Computed values

crystal & space group & system & method & remark & result & measured \\
\hline
Cu3 Se3 Ta1 Te1 & R3m & - & r²SCAN & - & mean high-frequency relative permittivity 7.044; polarization-averaged long-wavelength refractive index 2.654 & - \\
K3 Rb1 S4 Tl4 & P3m1 & - & r²SCAN & - & mean high-frequency relative permittivity 5.083; polarization-averaged long-wavelength refractive index 2.255 & - \\
Bi1 Ca2 Rb2 Sb1 & P4mm & in the unit cell of K$_{2}$Ca$_{2}$SbBi & AK13 & - & mean high-frequency relative permittivity 5.044; polarization-averaged long-wavelength refractive index 2.246 & - \\
Ga3BP3Sb & Amm2 & - & r²SCAN & doubtful & mean high-frequency relative permittivity 10.58; polarization-averaged long-wavelength refractive index 3.253 & - \\
cubic BZO & Pm$\bar{3}$m & - & LDA & - & mean high-frequency relative permittivity 4.919; polarization-averaged long-wavelength refractive index 2.218; double refraction (n$_{e}$ − n$_{o}$) 0.000 & electronic permittivity 4 \\
Al2 S1 Se2 & Cm & - & GGA-PBEsol & doubtful & mean high-frequency relative permittivity 5.930; polarization-averaged long-wavelength refractive index 2.435 & - \\
Cs3Au2I & P4/mmm & - & GGA-PBEsol & - & mean high-frequency relative permittivity 4.826; polarization-averaged long-wavelength refractive index 2.197; double refraction (n$_{e}$ − n$_{o}$) 0.002 & - \\
Ag1 Cl1 S1 Sr1 & P4/nmm & ε_[001] = +1.2%, uniaxial & GGA-PBEsol & doubtful & mean high-frequency relative permittivity 5.915; polarization-averaged long-wavelength refractive index 2.432 & - \\
F6 I1 Rb1 & R$\bar{3}$ & - & GGA-PBEsol & - & mean high-frequency relative permittivity 2.351; polarization-averaged long-wavelength refractive index 1.533; double refraction (n$_{e}$ − n$_{o}$) 0.027; lowest ω$_{opt}$(Γ) (< 0 if imaginary) 27.22 1/cm & - \\
BaSrScAsO6 & F-43m & - & r²SCAN+D3(BJ)-ATM & - & mean high-frequency relative permittivity 4.240; polarization-averaged long-wavelength refractive index 2.059; double refraction (n$_{e}$ − n$_{o}$) 0.000 & - \\
Br6 Sn1 Zn1 & R$\bar{3}$ & - & r²SCAN & doubtful & mean high-frequency relative permittivity 5.283; polarization-averaged long-wavelength refractive index 2.299 & - \\
B3 Li1 N6 Sr4 & Im$\bar{3}$m & - & r²SCAN & - & mean high-frequency relative permittivity 3.888; polarization-averaged long-wavelength refractive index 1.972; double refraction (n$_{e}$ − n$_{o}$) 0.000 & - \\
Ca1 K2 O4 Sn1 & P2/m & - & r²SCAN & - & mean high-frequency relative permittivity 3.337; polarization-averaged long-wavelength refractive index 1.827 & - \\
hawleyite (cadmium(II) sulfide) & - & ε_[111] = +0.8%, uniaxial & r²SCAN+D4 & - & mean high-frequency relative permittivity 5.500; polarization-averaged long-wavelength refractive index 2.345 & unstrained CdS (hawleyite, F-43m): refractive index 2.5 (at 589 nm); unstrained CdS (zincblende, F-43m): electronic permittivity 5.27 \\
Be1 S2 Se2 Zn3 & Amm2 & - & GGA-PBEsol & - & mean high-frequency relative permittivity 6.453; polarization-averaged long-wavelength refractive index 2.540 & - \\
ordered BaSe$_{0.75}$Te$_{0.25}$ & Pmmm & - & GGA-PBEsol & - & mean high-frequency relative permittivity 5.716; polarization-averaged long-wavelength refractive index 2.391 & - \\
Br2 Cl3 Cs2 I1 Th1 & Fmm2 & - & r²SCAN+D3(BJ) & - & mean high-frequency relative permittivity 2.944; polarization-averaged long-wavelength refractive index 1.716 & - \\
Br1 Fr1 I1 Tl1 & P2/m & - & r²SCAN & - & mean high-frequency relative permittivity 3.424; polarization-averaged long-wavelength refractive index 1.850 & - \\
orthorhombic barium titanium oxide & - & [100], [001] shear strain component = +1.12% & AM05+U & - & mean high-frequency relative permittivity 5.427; polarization-averaged long-wavelength refractive index 2.329 & unstrained BaTiO3 (orthorhombic, Amm2): refractive index 2.395 (at 589 nm, least principal value); unstrained BaTiO3 (tetragonal perovskite, P4mm): electronic permittivity 5.3 (single crystal, ellipsometry) \\
Al4 Ga1 N3 P2 & C2 & - & PBEsol+D3(BJ) & - & mean high-frequency relative permittivity 7.499; polarization-averaged long-wavelength refractive index 2.739 & - \\
Cs1 Nb1 Te4 Tl2 & I$\bar{4}$2m & - & GGA-PBEsol & - & mean high-frequency relative permittivity 8.555; polarization-averaged long-wavelength refractive index 2.925 & - \\
F1 Lu2 N1 Se1 & C2/m & - & r²SCAN & - & mean high-frequency relative permittivity 5.769; polarization-averaged long-wavelength refractive index 2.402 & - \\
Rb2ZrClI5 & I4mm & - & GGA-PBEsol & - & mean high-frequency relative permittivity 4.454; polarization-averaged long-wavelength refractive index 2.110 & - \\
Al5 As4 In2 P3 & R3m & - & r²SCAN+D4 & - & mean high-frequency relative permittivity 8.496; polarization-averaged long-wavelength refractive index 2.915 & - \\